Calculated properties

Formula & Symmetry & System & experiment & Method & Remark & Result \\
\hline
Mn2OSe & R-3m & - & - & r²SCAN & doubtful: it includes the strain energy of another functional's geometry & ΔE$_{f}$ -1.1 eV per atom \\
MnCoNi6 & R-3m & - & - & SCAN & - & volume 11 Å^3/atom \\
NaAgH2O2 & Pma2 & - & - & GGA-PBEsol & - & incompressibility 35 GPa \\
ScVCl6 & P-31m & - & - & HSE & - & maximum atom-resolved spin moment 1.754 μ_B \\
YTaCu2Si4 & P4mm & - & - & optB88-vdW & - & ΔE$_{f}$ -0.3 eV per atom \\
CrFeHgZn & P4mm & pressure: 8 GPa & - & GGA-PBEsol & not the ground state & volume 14 Å^3/atom \\
zinc-blende ZnSe & F-43m & -1.5% biaxial strain in the (001) plane & unstrained ZnSe (F-43m): volume = 22.76 Å³/atom (diffraction) & GGA-PBE & - & volume 23 Å^3/atom \\
K4ZnSbAs & R3m & - & - & PET-OMAD-S (machine-learned potential) & without LO-TO splitting & highest phonon wavenumber at q = 0 (without LO–TO splitting) 310 cm^-1 \\
lithium scandium oxide (LiScO$_{2}$) & P-6m2 & - & - & GGA-PBE & - & ΔE$_{f}$ -2.9 eV per atom \\
AuSn4 & Ccce & +2.4% uniaxial strain along [001] & - & PET-OMAD-S (machine-learned potential) & - & E(ε) − E(0) 2.310 meV/atom; uniaxial stress (tension positive) 1.248 GPa \\
WSiC$_{2}$ & P-4m2 & - & - & GGA-PBE & - & N(E) within ~0.2 eV of E$_{F}$ 0.681 states/eV per atom; ⟨v$_{F}$⟩ 4.035 10⁵ m/s \\
WMoO6 & Imma & - & - & optB86b-vdW+U & doubtful & electron effective mass m* 0.25 m0 \\
Cs$_{2}$AgScCl$_{6}$ & P4/mmm & - & - & HSE & doubtful: the gap is so narrow that the bands may be crossed or inverted & calculated E$_{g}$^dir 1.598 eV \\
LiCaAlAs2 & #47 & - & - & PET-OMat-S (machine-learned potential) & - & G$_{VRH}$ 12.27 GPa; modulus of elasticity (Hill average) 32.99 GPa; polycrystalline Poisson's ratio ν (Hill average) 0.344; aggregate compressional wave velocity V$_{P}$ 4.326 km s⁻¹; polycrystalline transverse sound velocity 2.109 km s⁻¹; Debye temperature from elastic wave velocities 235.3 K \\
Ba$_{2}$LaAg$_{5}$O$_{6}$ & C2/m & - & - & MACE-MPA-0 (machine-learned potential) & without LO-TO splitting & highest phonon wavenumber at q = 0 (without LO–TO splitting) 490 cm^-1 \\
In$_{3}$Sn$_{2}$ & Fmmm & - & - & GGA-PBEsol & - & ΔE$_{f}$ 0.0 eV per atom \\
NiCuAl & Pmmm & - & - & MACE-MPA-0 (machine-learned potential) & - & volume 15 Å^3/atom \\
molybdenum mononitride (MoN) & P6$_{3}$/mmc & - & MoN (P63mc): volume = 10.01 Å³/atom (diffraction) & GGA-PBEsol & - & volume 10 Å^3/atom \\
cubic monostrontium ruthenate & - & - & SrRuO3 (orthorhombic distorted perovskite (GdFeO3 type), Pnma): saturation moment per atom = 0.28 μB (high-field magnetization) & GGA-PBE & - & magnetic moment 0.3 μ_B/atom \\
aluminium nitride (AlN) & Fm-3m & biaxially strained by -1% in the (111) plane & unstrained AlN (P63mc): volume = 10.43 Å³/atom (diffraction) & GGA-PBEsol & - & volume 8 Å^3/atom \\
ordered Hf$_{0.75}$Ti$_{0.25}$N & Cmmm & biaxially strained by -2% in the (100) plane & - & GGA-PBE & - & N(E) within ~0.2 eV of E$_{F}$ 0.355 states/eV per atom; E(ε) − E(0) 15.64 meV/atom; mean in-plane stress σ$_{∥}$ (positive = tensile) -11.28 GPa \\
Ta3Mn3Sn2 & P-6m2 & - & - & revTPSS & - & N(E) within ~0.2 eV of E$_{F}$ 0.898 states/eV per atom; spin polarization near the Fermi level -13.42 %; maximum atom-resolved spin moment 1.979 μ_B \\
zinc-blende indium monoantimonide & F-43m & - & bulk modulus = 47 GPa (zincblende) & r²SCAN & - & incompressibility 43 GPa \\
PbAg2ZrTe4 & Cmm2 & - & - & SevenNet-l3i5 (machine-learned potential) & without LO-TO splitting & highest phonon wavenumber at q = 0 (without LO–TO splitting) 219 cm^-1 \\